Calculated properties

crystal  space group  system  method  remark  average volume per atom [A^3/atom]  lab value
3C-carborundum  -  under biaxial strain of +0.5% in the (111) plane  GFN1-xTB (tight binding)  -  11.4  unstrained SiC (F-43m): volume = 10.35 Å³/atom (diffraction)
intermetallic MnNi₃Ga₂  #164  under biaxial strain of +0.75% in the (0001) plane  HSEsol  doubtful  12.1  -
intermetallic Li₂CdSn  #216  -  PET-MAD-S 1.6 (machine-learned potential)  -  19.3  -
intermetallic Ti₂CuAl₉  #164  -  EAM (force field)  -  16.5  -
tantalum zirconium carbide (Ta₃ZrC₄)  #47  -  hybrid DFT (HSE06)  -  11.4  -
Sc3Ir2Cu  P4/mmm  -  DFT (r2SCAN)  -  16.8  -
scandium platinum gallium silicide (Sc₃PtGa₃Si₂)  #189  -  DFT (r2SCAN)  -  16.9  -
gallium aluminum phosphide (Ga₂AlP₃)  #156  -  DFT (r2SCAN)  -  20.3  -
GaB₄P₄Sb  #44  -  HSE12s  -  14.3  -
In₂SeI₄  #139  -  PET-OMAD-S (machine-learned potential)  -  37.4  -
C15b SnCu₄Mg  -  under biaxial strain of -2% in the (001) plane  r²SCAN+rVV10  -  13.7  -
B2 cobalt monoaluminide  -  -  HSEsol  -  10.9  -
intermetallic ScRhPt₂  #123  -  DFT (r2SCAN)  -  15.4  -
lithium silver indium selenide (LiAgIn₂Se₄)  #82  -  hybrid DFT (HSE06)  -  27.3  -
beta-elemental tin  #141  under uniaxial strain of -3.6% in the [100] direction  DFT-PBEsol  -  26.8  unstrained Sn (I41/amd): volume = 27.05 Å³/atom (diffraction)
hexagonal digallium trisulfide  #169  -  DFT-PBEsol  -  21.3  Ga2S3 (Cc): volume = 21.34 Å³/atom (294 K, diffraction)
barium platinum gold arsenide (Ba₃PtAu₂As₃)  #155  -  PET-OMat-S (machine-learned potential)  -  27.7  -
magnesium cadmium mercury telluride (MgCdHg₄Te₆)  #156  under biaxial strain of +1% in the (0001) plane  DFT-PBEsol  -  34.7  -
Pt2RhAl  P4/mmm  -  HSE12  -  14.1  -
sodium copper gallium fluoride (Na₂CuGaF₆)  #12  -  DFT (r2SCAN)  -  13.8  -
ThNBr (thorium nitride bromide)  #129  under biaxial strain of -1% in the (001) plane  DFT (r2SCAN)  -  22.8  -
intermetallic Ba₄CuAu₃  #187  -  hybrid DFT (HSE06)  -  40.8  -
KN₃ (potassium azide)  #166  -  PET-OMat-S (machine-learned potential)  -  21.3  KN3 (I4/mcm): volume = 16.62 Å³/atom (diffraction)
intermetallic CaDyIr₂Al  #5  -  MACE-MPA-0 (machine-learned potential)  -  20.4  -
In₅P₄Sb  #8  -  Hartree-Fock  -  28.4  -
strontium copper silver arsenide (Sr₃CuAg₂As₃)  #155  under biaxial strain of -2% in the (10-10) plane  DFT (r2SCAN)  -  23.7  -
Ga₃In₃Sb₂P₄  #8  under biaxial strain of -1.6% in the (001) plane  DFT-PBEsol  -  24.7  -
B₃PSb₂  #156  -  DFT-PBEsol  -  15.7  -
Ba₂Te₂SeS  #1  under biaxial strain of +1.2% in the (001) plane  DFT (r2SCAN)  -  37.2  -
Ge3Si3C2  R3m  -  DFT (r2SCAN)  -  16.0  -
ZnAsP  #24  -  DFT (LDA)  -  18.9  -
hexagonal trisodium antimonide  #194  -  PET-OMAD-S (machine-learned potential)  -  28.9  volume = 29.48 Å³/atom (diffraction)